Simulation summary

1. beta-tin Si in I41/amd, +2.4% uniaxial strain along [110]: RPBE (remark: without LO-TO splitting) highest Γ-point phonon frequency 306 1/cm; vs experiment: unstrained Si (diamond cubic, Fd-3m): highest zone-centre phonon 520 cm⁻¹ (single crystal, micro-Raman)
2. Nb5MoN6 in P-6m2, #187, -2% biaxial strain in the (0001) plane: DFT (LDA) length of lattice vector a 2.876 Å, c lattice constant 16.58 Å, crystallographic density D_x 9.010 g/cm³, mean nearest-neighbor separation 2.151 Å, d_min(N–first shell) 2.127 Å, largest N–ligand distance in the first coordination shell 2.181 Å
3. MoRu in R-3m, #166: PET-OMat-S (machine-learned potential) total-energy difference E − E_P-3m1 -2.50 meV atom⁻¹
4. cubic STO in Pm-3m, #221: DFT-PBEsol formation enthalpy -3.3 eV atom⁻¹; vs experiment: formation enthalpy -1653 kJ/mol, or -3.427 eV/atom (perovskite, galvanic cell measurements)
5. Pb5SnSe6 in P2/m, #10, +1.6% biaxial strain in the (010) plane: DFT-HSE06 theoretical lowest direct bandgap 0.539 eV
6. MgNiF4 in Cmmm, #65: DFT-PBEsol (remark: doubtful) hole conductivity effective mass (directional harmonic mean) 8.001 m₀
7. HgBe2S2Se in Imm2: HSE06@PBE theoretical lowest direct bandgap 2.112 eV
8. Cd6SSe2Te3 in P3m1, #156: Stillinger-Weber (force field) softest optical mode frequency at q = 0 (negative if unstable) 29.07 1/cm
9. Pb2TiNbO6 in P4/mmm, at 5 GPa: rev-vdW-DF2 volume per atom 13 Å³ per atom
10. Ge2SSe in P4/mmm, #123: DFT-PBEsol G_Hill 50.24 GPa, Young's modulus (Voigt–Reuss–Hill average) 121.3 GPa, c11 134.2 GPa, c12 67.16 GPa, c13 7.01 GPa, c33 191.5 GPa
11. FePt in Pm-3m, on the lattice of FeNi: DFT-PBE mean nearest-neighbor separation 2.469 Å, ⟨d⟩ from the Pt site to its 8 NNs 2.469 Å
12. Pt4TiSi3 in Pm, -1.6% biaxial strain in the (010) plane: DFT-PBEsol volume per atom 15 Å³ per atom
13. SnSi9 in I-4, #82: DFT-r2SCAN (remark: doubtful) CBM effective mass 0.26 m₀
14. Ge3Si3N8 in Pm, #6, -1.6% biaxial strain in the (001) plane: DFT-r2SCAN length of lattice vector a 7.685 Å, unit-cell parameter b 2.945 Å, c lattice constant 7.874 Å, crystallographic density D_x 4.417 g/cm³, mean nearest-neighbor separation 1.756 Å, d_min(Ge–first shell) 1.783 Å
15. Mo2STe3 in P3m1, #156: rev-vdW-DF2 (remark: doubtful: the gap is so narrow that the bands may be inverted) hole conductivity effective mass (directional harmonic mean) 1.251 m₀
16. BaPb2Sn3O9 in P4/mmm, #123, +3% uniaxial strain along [110]: DFT-PBEsol volume per atom 14 Å³ per atom
17. MnTe in P63/mmc: SCAN (remark: doubtful: so small a gap may close between the k-points) theoretical band-gap energy 0.0 eV; vs experiment: band gap 1.3 eV (roughly, an indirect gap, at liquid-helium temperature, on a bulk sample)
18. InGa2AlSb4 in Pmm2, #25: DFT-r2SCAN softest optical mode frequency at q = 0 (negative if unstable) 43.27 1/cm
19. Ca2Mg4PBi3 in P3m1, #156: PET-OMAD-S (machine-learned potential) incompressibility 39 GPa
20. HfSeTe, two-dimensional (2D) nanosheet, +1.2% biaxial strain in its plane: DFT-r2SCAN EA 4.7 eV
21. CoNi2RhAl4 in Fmm2, #42: DFT-PBEsol crystallographic density D_x 6.674 g/cm³, mean nearest-neighbor separation 2.473 Å, length of lattice vector a 5.715 Å, unit-cell parameter b 11.67 Å, c lattice constant 11.55 Å
22. HfZrSnS6 in P3m1, #156, -2% biaxial strain in the (0001) plane: HSE06@PBE theoretical band-gap energy 1.6 eV
23. MoSeTe in R3m, #160: GLLB-SC theoretical lowest direct bandgap 1.607 eV
24. B2 CdAu in Pm-3m: SCAN volume per atom 19 Å³ per atom; vs experiment: volume 18.30 Å³/atom (diffraction)